Formula & Symmetry & measured & Method & Result \\
\hline
trigonal GaGeH$_3$CO$_3$ & P-31c & - & HSE06 & theoretical E$_g$ (direct) 5.58 eV \\
triclinic Au$_4$InSb$_4$P$_8$F$_{47}$ & P1 & - & HSE06+D3 & theoretical E$_g$ (direct) 2.94 eV; density 3.92 g cm⁻³ \\
orthorhombic Cu$_3$Ta$_4$O$_{12}$ & Immm & - & HSE06 & theoretical E$_g$ (direct) 0.89 eV; density 8.46 g cm⁻³; E$_{hull}$ (compound itself excluded from the hull) 47 meV atom⁻¹ \\
tetragonal HgCd$_2$SiO$_5$ & P4/nmm & - & HSE06 & theoretical E$_g$ (direct) 2.21 eV; theoretical band gap with SOC 1.96 eV \\
orthorhombic LaTeBr & Pnma & - & HSE06 & theoretical E$_g$ (direct) 3.06 eV \\
ramsdellite titanium dioxide & - & density 3.87 g/cm³ (TiO2-R (ramsdellite)); TiO2 (anatase, I41/amd): smallest direct gap 3.5 eV & HSE06 & theoretical E$_g$ (direct) 4.28 eV; density 3.89 g cm⁻³; E$_{hull}$ (compound itself excluded from the hull) 62 meV atom⁻¹ \\
triclinic Li$_{18}$Cd$_{11}$Sn$_9$SbHS$_{39}$ & P1 & - & r2SCAN & theoretical E$_g$ (direct) 2.11 eV \\
MgZnSi2N4 & P21 & - & HSE06 & theoretical E$_g$ (direct) 5.52 eV; density 4.02 g cm⁻³; E$_{hull}$ (compound itself excluded from the hull) -1 meV atom⁻¹ \\
trigonal LuBiAsCl$_3$ & P-3 & - & HSE06 & theoretical E$_g$ (direct) 1.85 eV; theoretical band gap with SOC 1.16 eV \\
monoclinic NiW$_4$S$_8$ & P2$_1$/m & - & HSE06 & theoretical E$_g$ (direct) 1.18 eV; theoretical band gap with SOC 0.86 eV \\
monoclinic La$_2$CdNiO$_6$ & P2$_1$/c & - & HSE06 & theoretical E$_g$ (direct) 2.64 eV; theoretical band gap with SOC 2.26 eV \\
trigonal Ca$_2$Mg$_4$P$_3$Cl$_3$ & P-3 & - & HSE06 & theoretical E$_g$ (direct) 3.57 eV; density 2.13 g cm⁻³; E$_{hull}$ (compound itself excluded from the hull) 36 meV atom⁻¹ \\
hexagonal silver bromide & P6$_3$/mmc & AgBr (phase not stated): smallest direct gap 4.44 eV (4.2 K, exciton peak plus binding energy, optical absorption) & rev-vdW-DF2 & theoretical E$_g$ (direct) 1.00 eV \\
triclinic Li$_3$CoSn$_2$O$_8$ & P-1 & - & HSE06 & theoretical E$_g$ (direct) 1.56 eV \\
rhombohedral PaNF & R-3m & - & HSE06 & theoretical E$_g$ (direct) 0.67 eV \\
tetragonal Ba$_2$O(O$_2$) & P4/nmm & - & HSE06 & theoretical E$_g$ (direct) 3.20 eV; theoretical band gap with SOC 2.83 eV \\
BiMnSbS4 & Cmc21 & - & HSE06 & theoretical E$_g$ (direct) 1.99 eV \\
monoclinic TiSnMoO$_7$ & P2$_1$/c & - & HSE06 & theoretical E$_g$ (direct) 2.78 eV; theoretical band gap with SOC 2.78 eV \\
ThGeO4 & I41/amd & density 7.16 g/cm³ (zircon (β), X-ray density) & HSE06 & theoretical E$_g$ (direct) 6.01 eV; theoretical band gap with SOC 5.75 eV; density 7.13 g cm⁻³; E$_{hull}$ (compound itself excluded from the hull) -33 meV atom⁻¹ \\
tetragonal CuAl$_4$P$_7$ & I4$_1$/a & - & HSE06 & theoretical E$_g$ (direct) 1.37 eV \\
orthorhombic TlO(OH) & Pnma & - & HSE06 & theoretical E$_g$ (direct) 1.45 eV \\
Cu2Si2O5 & Ccc2 & - & r²SCAN+U+rVV10 & theoretical E$_g$ (direct) 2.67 eV \\
Be4BPS4 & Pmn21 & - & HSE06 & theoretical E$_g$ (direct) 2.97 eV \\
cubic silica & Ia-3 & SiO2 (P42/mnm): optical gap 8.75 eV (single crystal, 290 K, optical absorption threshold) & HSE06 & theoretical E$_g$ (direct) 7.84 eV \\
NaAgMgSiO4 & Pc & - & HSE06 & theoretical E$_g$ (direct) 3.97 eV \\
monoclinic Se$_5$S & C2 & - & HSE06 & theoretical E$_g$ (direct) 2.33 eV; theoretical band gap with SOC 2.08 eV \\
Sr2InTaO6 & P21/c & band gap 3.84 eV (powder, diffuse reflectance) & HSE06 & theoretical E$_g$ (direct) 6.02 eV; density 7.04 g cm⁻³; E$_{hull}$ (compound itself excluded from the hull) -40 meV atom⁻¹ \\
orthorhombic GaBAs$_2$ & Pna2$_1$ & - & HSE06 & theoretical E$_g$ (direct) 1.48 eV; theoretical band gap with SOC 1.37 eV \\
tetragonal Si$_2$(CN$_2$)N$_2$ & P4$_2$/m & - & r2SCAN & theoretical E$_g$ (direct) 4.72 eV \\
triclinic Ba$_8$Bi$_8$AtCl$_{39}$ & P1 & - & HSEsol & theoretical E$_g$ (direct) 3.17 eV; density 3.87 g cm⁻³; E$_{hull}$ (compound itself excluded from the hull) 72 meV atom⁻¹ \\
tetragonal MgAl$_2$GeP$_4$ & I-42m & - & HSE06 & theoretical E$_g$ (direct) 2.33 eV; theoretical band gap with SOC 2.16 eV \\
hexagonal ScAsO$_3$ & P6$_3$22 & - & HSE06 & theoretical E$_g$ (direct) 4.75 eV \\